Q: What does PET-OMAD-S+D3(BJ) (machine-learned potential) give for orthorhombic HgS (mercury sulfide) (Pnma) (remark: doubtful: it relaxed to a cell whose proportions differ from the given one's by over 8%)?
A: The average volume per atom is 21.9 Å³ per atom.
When HgS (F-43m) is measured, the volume is 25.05 Å³/atom (diffraction).

Q: What does DFT (PBEsol) give for orthorhombic NiZn<sub>2</sub>O<sub>4</sub> (Imma) (-2.25% isotropic strain within the (010) plane)?
A: The average volume per atom is 9.8 Å³ per atom.